Simulation summary

| compound | symmetry | case | experimental value | theory | result |
|---|---|---|---|---|---|
| Au2AsPO8 | C2, monoclinic | - | - | PBE | lattice parameter a 7.879 angstrom; lattice parameter b 6.259 angstrom; cell length c 7.830 angstrom; volumetric mass density 5.457 g/cm^3; average nearest-neighbor distance ⟨d_NN⟩ 1.706 angstrom; β angle of the conventional unit cell 98.22 degrees |
| Zr3GeO8 | I-42m, tetragonal | uniaxially strained by +2% along [110] | - | PBE | ⟨ε_⊥⟩ -0.613 % |
| Ba2SbI | P4/mmm, tetragonal | (001)-plane biaxial strain: +2.4% | - | PBE | out-of-plane strain normal to (001) -0.371 % |
| rutile VO2 | P4_2/mnm, tetragonal | uniaxially strained by +2% along [100] | unstrained VO2 (P42/mnm): volume = 9.77 Å³/atom (diffraction) | PBEsol | V/N 10 Å³ per atom |